Calculated properties

crystal, space group, theory, result, experiment
YSc₃Cu₄, P4/mmm, r2SCAN meta-GGA, calculated density 5.539 g/cm^3; mean NN distance 2.817 Å; lattice parameter a 4.652 Å; cell length c 6.622 Å; mean bond length between the Cu site and its 14 nearest neighbours 3.045 Å, -
LiAlTe2, I4/mcm, r2SCAN meta-GGA, calculated density 4.357 g/cm^3; mean NN distance 2.825 Å; lattice parameter a 8.067 Å; cell length c 6.774 Å; mean bond length between the Li site and its 10 nearest neighbours 3.413 Å, -
Y₂NiPtC, P4/mmm, r2SCAN meta-GGA, calculated density 8.344 g/cm^3; mean NN distance 2.322 Å; lattice parameter a 4.955 Å; cell length c 3.596 Å; mean bond length between the Pt site and its 8 nearest neighbours 3.061 Å, -
K2LiGaF6, Fm-3m, r2SCAN meta-GGA, calculated density 3.597 g/cm^3; mean NN distance 2.100 Å; lattice parameter a 7.918 Å; mean bond length between the Ga site and its 6 nearest neighbours 1.907 Å, a = 7.97 Å (powder X-ray diffraction)